Calculated properties

BaCaHf2O6 (Pmm2, orthorhombic), at a pressure of 6 GPa; PET-OMat-S+D3(BJ) (machine-learned potential); mean atomic volume 13.7 Å3/atom
Sr2TiNbO6 (P4/mmm, tetragonal), -1.2% biaxial strain parallel to (110); DFT (PBEsol); mean atomic volume 12.2 Å3/atom
SnSi4C5 (I-4); GFN1-xTB (tight binding); C13 139.4 GPa; C33 302.9 GPa; C44 157.3 GPa; Poisson's ratio (Voigt–Reuss–Hill average) 0.242; Vickers hardness predicted by an empirical model 18.16 GPa; polycrystalline longitudinal elastic wave velocity vl 9.208 km/s
Nb6AlSb (Pm-3, cubic); DFT (PBEsol); electronic DOS in a window of about ±0.2 eV centered on the Fermi energy 1.346 states/eV per atom
perovskite-type GdRh3B, [001] axis strained by -3.6%, remaining dimensions unchanged; DFT (PBEsol); calculated Eg 0.00 eV; vs observed: unstrained GdRh3B (Pm-3m): band gap 0 eV (metallic, no gap)
PdTaVS6, two-dimensional (2D) nanosheet; hybrid DFT (HSE06); magnetization M 0.22 μB per atom
MgO (Fm-3m); DFT (PBE); Poisson's ratio (Voigt–Reuss–Hill average) 0.189; polycrystalline longitudinal elastic wave velocity vl 9.370 km/s; shear sound speed (polycrystalline) 5.805 km/s; ΘD (elastic) 896.0 K; vs observed: Poisson's ratio 0.184 (rock salt, 293 K, Hill average of single-crystal constants, resonance), longitudinal speed of sound 9.5 km/s (298 K), transverse speed of sound 6.05 km/s (298 K), Debye temperature 946 K (periclase, single crystal)
BaSrScNbO6 (P4/nmm, tetragonal); hybrid DFT (HSE06); calculated lowest direct bandgap 1.917 eV
W3MoSe8 (Pmm2, orthorhombic), at a pressure of 3 GPa; DFT (PBEsol); hole effective mass (harmonic mean over directions) 0.755 m_e
HfSnS2Se2, two-dimensional (2D) nanosheet, in-plane uniaxial ε = -3%, ⊥ shortest lattice translation; MACE-MPA-0 (machine-learned potential); strain-induced change in total energy 6.406 meV atom⁻¹; 2D uniaxial stress σ (positive in tension) -1.690 N/m
InGa4AlN6 (Cm, monoclinic), -1% biaxial strain parallel to (010); PET-OMat-S (machine-learned potential); strain-induced change in total energy 2.508 meV atom⁻¹; mean biaxial stress (tension positive) -3.374 GPa
1T-tin(IV) selenide (P-3m1, trigonal), +0.5% axial strain in the [1-100] direction; B3PW91; calculated Eg 1.30 eV; vs observed: unstrained SnSe2 (P-3m1): band gap 1.05 eV (approximate value)
Ta2Nb2VMoN6 (P-6, hexagonal), +3% axial strain in the [0001] direction; DFT (r2SCAN); mean transverse normal strain -0.610 %
ThGa (Pnma, orthorhombic), -1.5% axial strain in the [001] direction; DFT (PBEsol); calculated Eg 0.00 eV
beryllium bromide (Ibam, orthorhombic), +3% axial strain in the [001] direction; DFT-LDA; calculated Eg 4.87 eV
TiMoNi3Al3 (R3m, rhombohedral); PET-OMat-S (machine-learned potential); formation energy per atom -0.34 eV atom⁻¹